Computed values

CdAl2S4 (space group I-4), Ga substituting for Al (site 1 of 2), 1 in 10 / LDA / cell length a 5.447 Å / unit-cell parameter c 10.10 Å / mean dopant–neighbour distance over the 4 closest atoms 2.267 Å / volume change per atom 0.019 %
ordered Ge₀.₅Sn₀.₅O₂ (010) surface (space group Cmmm), film thickness 10.0 Å / LDA (remark: doubtful: it includes the strain energy of another functional's geometry) / surface energy γ 1.4 J m⁻²
face-centered cubic Pd, point defect Oᵢ×, 27-atom simulation cell / PW91 (remark: doubtful) / near-Fermi-level density of states (DOS, window half-width ≈ 0.4 eV) 1.527 states/eV per atom
Na₁₂Au₂CuAgO₈ (space group Amm2) / PBE / Hill shear modulus 15.30 GPa / VRH Young's modulus 40.53 GPa / largest normal-mode wavenumber at the simulation cell's Brillouin-zone center 609.5 cm^-1 / alloy formation enthalpy from the Cmmm parent compounds Na₆AuCuO₄ and Na₆AuAgO₄ 1.072 meV per atom
TiNb₄CN₄ (space group C2/m), point defect Cᵢ×, 30-atom cell, chemical potentials of the pure elements / SCAN (remark: doubtful: it includes the strain energy of another functional's geometry) / ΔEf 4.6 eV
rock-salt KCl / LDA / volume per atom 28 Å^3/atom; vs expt.: volume 30.94 Å³/atom (diffraction)
In₂GaAlN₄ (space group I4̄), point defect Oᵢ×, 32-atom cell, chemical potentials of the pure elements / r2SCAN / ΔEf 0.9 eV
Sr₄Al₃GaSi₄H₄ (space group P3m1) / LDA (remark: doubtful: the gap is so narrow that the bands may be inverted) / hole conductivity effective mass (directional harmonic mean) 0.779 m0
In₄Te₂SeS (space group Pm) / RPBE (remark: doubtful: it includes the strain energy of another functional's geometry) / formation enthalpy -0.4 eV/atom
GeSiC (010) surface (space group Imm2), film thickness 6.9 Å / PBEsol / surface energy γ 1.5 J m⁻²
AlGaH6 (space group Imma) / PBE (remark: doubtful) / mean bond length at the Ga site for 6-fold coordination 1.746 Å
ordered Sn₀.₂₅Si₀.₂₅Ge₀.₅ (space group P1) / WC / calculated occupied-unoccupied gap 0.157 eV